- Fm-3m Au(110) on R-3m B(11-20), fit 3: r2SCAN+rVV10 shortest distance across 2.13 Å, interface dipole 0.904 eV
- Lu2Hf4Ga3N3 (space group Cmcm), (310) surface: DFT (r2SCAN) surface energy 1.62 J/m2
- TeO2 on HfS2: r2SCAN+rVV10 binding energy 14.5 meV/Å², spacing 3.05 Å, interface dipole -0.0731 eV
- Fm-3m CaF2(110) on P-43m Cu3TaSe4(110): r2SCAN+rVV10 with HSE06 band edges valence offset (film less substrate) -4.17 eV, conduction offset (film less substrate) 2.93 eV
- film of Pm$\bar{3}$m BaNbO$_3$(100) on Fm$\bar{3}$m Au(100), lattice match 2: r2SCAN+rVV10 work of separation 1.78 J/m², shortest distance across 3.54 Å, contact potential -3.12 eV
- Fe(110) coating on V$_2$C(110): r2SCAN+rVV10 work of separation 4.22 J/m², work of adhesion (at most twice the metal's surface energy) 4.22 J/m², contact angle 60.8 degrees, spacing 1.55 Å
- TlSe (space group Fm$\bar{3}$m, cubic): r2SCAN+rVV10 volume 26.6 Å³/atom [measured: TlSe (I4/mcm): volume 28.02 Å³/atom (diffraction)]
- film of Fm$\bar{3}$m CaF$_2$(110) on R$\bar{3}$ MgTiO$_3$(01$\bar{1}$2): r2SCAN+rVV10 work of separation 1.02 J/m², shortest distance across 1.99 Å, interface dipole -1.11 eV
- Fm$\bar{3}$m LiF(100)/R$\bar{3}$m CaCN$_2$(01$\bar{1}$2) heterojunction: r2SCAN+rVV10 with HSE06 band edges valence offset (film less substrate) -4.33 eV, conduction offset (film less substrate) 2.67 eV
- C2/c Ta$_2$O$_5$(100)/C2/c Nb$_2$O$_5$(100) heterojunction: r2SCAN+rVV10 with HSE06 band edges valence offset (film less substrate) 0.107 eV, conduction offset (film less substrate) 0.687 eV
- ErOsIr (space group Imma), (013) surface: DFT (r2SCAN) work function 3.98 eV
- P6$_3$/mmc BN(0001)/Fm$\bar{3}$m PbTe(100) heterojunction: r2SCAN+rVV10 with HSE06 band edges valence offset (film less substrate) -2.43 eV, conduction offset (film less substrate) 2.70 eV